Calculated properties

Task: estimate the DFT-PBEsol result for TiTa$_5$C$_6$ (C2/m, no. 12) (biaxially strained by -3% in the (001) plane).
Answer: calculated band gap 0.00 eV

Task: estimate the GFN1-xTB (tight binding) result for Si-XII (remark: doubtful: so small a gap may close between the k-points).
Answer: calculated band gap 0.02 eV
When Si (cubic, Fd-3m) is measured, the band gap is 1.11 eV.

Task: estimate the HSE06@PBE result for ordered In$_{0.5}$Ga$_{0.5}$AlO$_3$ (R3, no. 146).
Answer: calculated band gap 4.99 eV

Q: What does r²SCAN+D3(BJ) give for CsSnIBr2 (P4/mmm)?
A: The calculated band gap is 0.45 eV.
Experimentally, CsSnIBr2 (phase not stated) has an optical gap of 1.65 eV (Tauc plot).

Task: estimate the DFT-PBEsol result for wolframite-type WMnO4 (opposite spins on successive (001) layers).
Answer: calculated band gap 0.91 eV

Task: estimate the DFT-PBE result for Nb$_5$ZrC$_6$ (C2/m, no. 12).
Answer: calculated band gap 0.00 eV

Task: estimate the PBE0 result for RbCdSb (P4/nmm).
Answer: calculated band gap 0.00 eV

Q: What does DFT (LDA) give for GaInO$_3$ (C2/m, no. 12)?
A: The calculated band gap is 1.37 eV.
Experimentally, GaInO3 (C2/m) has a band gap of 3.3 eV (β-Ga2O3 type, approximate).

Q: What does revPBE give for CoFeB$_2$ (P2$_1$/m, no. 11) (+4.5% strain along [001], no Poisson relaxation)?
A: The calculated band gap is 0.00 eV.

Q: What does DFT-PBE give for Sn$_4$Pd (Ccce, no. 68) (ε_[001] = -0.5%, uniaxial)?
A: The calculated band gap is 0.00 eV.

Q: What does DFT-PBE give for zinc blende GaAs (F$\bar{4}$3m, no. 216) (biaxially strained by -1% in the (001) plane)?
A: The calculated band gap is 0.18 eV.
As measured, unstrained GaAs (zincblende, F-43m) has a band gap of 1.4 eV.

Task: estimate the PBE+D2 result for Pd$_2$MnSb (Fm$\bar{3}$m, no. 225) (at the lattice parameters of MnCo$_2$Sb).
Answer: calculated band gap 0.00 eV

Q: What does HSE06@PBE give for FeSi-type RuGe (pressurized to 8 GPa) (remark: doubtful: the step to a band edge, which was taken from another method's bands, may not hold here)?
A: The calculated band gap is 0.25 eV.
In the lab, RuGe (B20 cubic, P213) at ambient pressure shows a band gap of 0.15 eV (ceramic, electrical resistivity).

Task: estimate the DFT-HSE06 result for ordered Ge$_{0.5}$Si$_{0.5}$O$_2$ (P2$_1$, no. 4) (-3.6% (100) biaxial strain, out-of-plane dimension fixed).
Answer: calculated band gap 5.78 eV

Task: estimate the DFT (LDA) result for Ga3AlO6 (Cm).
Answer: calculated band gap 2.69 eV
Experiment gives Al0.5Ga1.5O3 (alloy, monoclinic beta, C2/m) a band gap of 5.15 eV (film, XPS energy loss onset).

Q: What does PBE0@PBE give for CdZnSSe (Pmm2)?
A: The calculated band gap is 2.51 eV.
When Cd0.5Zn0.5S0.5Se0.5 (wurtzite, P63mc) is measured, the band gap is 2.45 eV (film, 300 K, optical transmission).

Q: What does GW (G₀W₀@PBE) give for In$_3$P$_2$As (P3m1, no. 156) (biaxially strained by +1.5% in the (0001) plane)?
A: The calculated band gap is 0.69 eV.

Task: estimate the DFT-PBE result for GeHf$_2$N$_4$ (Pm, no. 6).
Answer: calculated band gap 1.37 eV

Task: estimate the GW (G₀W₀@LDA) result for cubic TiBaO$_3$ (Pm$\bar{3}$m, no. 221).
Answer: calculated band gap 3.08 eV
Experimentally, it has a band gap of 3.41 eV (thermal gap from high-temperature equilibrium conductivity (above 600 C), conductivity minimum vs PO2).

Q: What does optB88-vdW give for ordered In$_2$S$_{1.5}$Se$_{1.5}$ (P2/m, no. 10) (biaxially strained by -3% in the (001) plane) (remark: doubtful: the gap is so narrow that the bands may be crossed or inverted)?
A: The calculated band gap is 0.08 eV.

Task: estimate the DFT-PBE result for WMoO6 (P4mm) (at 3 GPa).
Answer: calculated band gap 0.17 eV

Q: What does DFT-PBE give for CaRh2 (Fd-3m) (at 5 GPa)?
A: The calculated band gap is 0.00 eV.
In the lab, CaRh2 (Fd-3m) at ambient pressure shows a band gap of 0 eV (a metal, no gap).

Q: What does HSE06@PBE give for ordered Hg$_{0.125}$Zn$_{0.875}$Se$_{0.125}$Te$_{0.875}$ (Pm, no. 6) (ε_[001] = -1%, uniaxial)?
A: The calculated band gap is 1.35 eV.

Q: What does DFT-r2SCAN give for TiSnPb$_2$O$_6$ (P4mm, no. 99)?
A: The calculated band gap is 2.51 eV.

Q: What does revTPSS give for GaAlAsSb (Pm)?
A: The calculated band gap is 0.16 eV.

Q: What does TASK give for ordered Sn$_{0.5}$Ge$_{0.5}$S$_2$ (P2/m, no. 10)?
A: The calculated band gap is 1.46 eV.

Task: estimate the PBE0@PBE result for cubic HfO$_2$.
Answer: calculated band gap 6.27 eV
In the lab, HfO2 (monoclinic, P21/c) shows a band gap of 5.8 eV.

Task: estimate the DFT-PBE result for ReVHf (Imma, no. 74) (strained +3% in shear between [001] and [100]).
Answer: calculated band gap 0.00 eV

Q: What does PBE0 give for defect chalcopyrite CdAl2Te4 (I-4)?
A: The calculated band gap is 3.04 eV.

Q: What does DFT-PBE give for Fe4Co3Pt (Cmmm) (+2% uniaxial strain along [010], other dimensions held)?
A: The calculated band gap is 0.00 eV.

Task: estimate the BLYP result for cubic TiH$_2$ (pressurized to 3 GPa).
Answer: calculated band gap 0.00 eV
As measured, TiH2 (Fm-3m) at ambient pressure has a band gap of 0 eV (metallic, no gap).

Q: What does DFT-PBEsol give for wurtzite LiF (P63mc)?
A: The calculated band gap is 7.59 eV.
When LiF (Fm-3m) is measured, the band gap is 13.7 eV (single crystal, optical absorption).